HSE gives rhombohedral Ga3AlAs3Sb (space group No. 160) (biaxially strained by -1.2% in the (0001) plane) a calculated Eg of 0.7 eV.

HLE16 gives NiAs-type BaO (space group No. 194) a CBM effective mass of 0.69 m₀. When BaO (phase not stated) is measured, the electron mass is 0.86 m_e (500 to 700 K, polaron, Hall mobility).

HSE06+D3(BJ) gives trigonal NbZr3Se6Te2 (space group No. 156) (at the lattice parameters of NbMo3Se6Te2) a DOS near EF (about ±0.4 eV) of 0.518 states/eV per atom.

vdW-DF3-opt1 gives trigonal Zr2TiS2Se4 (space group No. 156) (biaxially strained by +1% in the (0001) plane) a DOS near EF (about ±0.2 eV) of 0.143 states/eV per atom.

GGA-PBEsol gives LaAlGa2O6 (space group R-3) a CBM effective mass of 0.40 m₀.

SevenNet-0+D3(BJ) (machine-learned potential) gives cubic Li2PtF6 (space group No. 225) a ΔHf of -1.8 eV/atom.

PET-OMat-S (machine-learned potential) predicts that monoclinic NiVO4 (space group No. 13) (under 3 GPa) has a cell volume per atom of 10 Å³ per atom.

r²SCAN predicts that cubic TiRuRhAl (space group No. 216) (biaxially strained by -2.4% in the (110) plane) has a DOS near EF (about ±0.2 eV) of 0.042 states/eV per atom, an energy difference ΔE with respect to the unstrained lattice of 24.77 meV per atom and an average of the two in-plane principal stresses (tension taken as positive) of -12.12 GPa.

HISS predicts that MnAu2Ga (space group Pmmm) has a DOS near EF (about ±0.4 eV) of 0.256 states/eV per atom and a highest spin moment of any atom of 4.481 Bohr magnetons.

rev-vdW-DF2 gives monoclinic Mo4Te7Se (space group No. 8) (biaxially strained by -2.4% in the (100) plane) a cell volume per atom of 24 Å³ per atom.

GGA-PBEsol gives orthorhombic BaMgF4 (space group No. 63) (+3% strain applied along the [010] axis) a cell volume per atom of 15 Å³ per atom. Measurements on unstrained BaMgF4 (Cmc21) find a volume of 14.53 Å³/atom (250 K, diffraction).

PET-OMAD-S (machine-learned potential) predicts that orthorhombic Mo3CAs (space group No. 63) has a Voigt–Reuss–Hill shear modulus of 62.89 GPa, a Young's modulus (Voigt–Reuss–Hill average) of 172.0 GPa, an isotropic Poisson ratio (VRH) of 0.367, a longitudinal wave velocity of the polycrystalline aggregate of 5.671 km/s, a shear sound speed (polycrystalline) of 2.597 km/s and a Debye temperature from elastic constants of 367.3 K.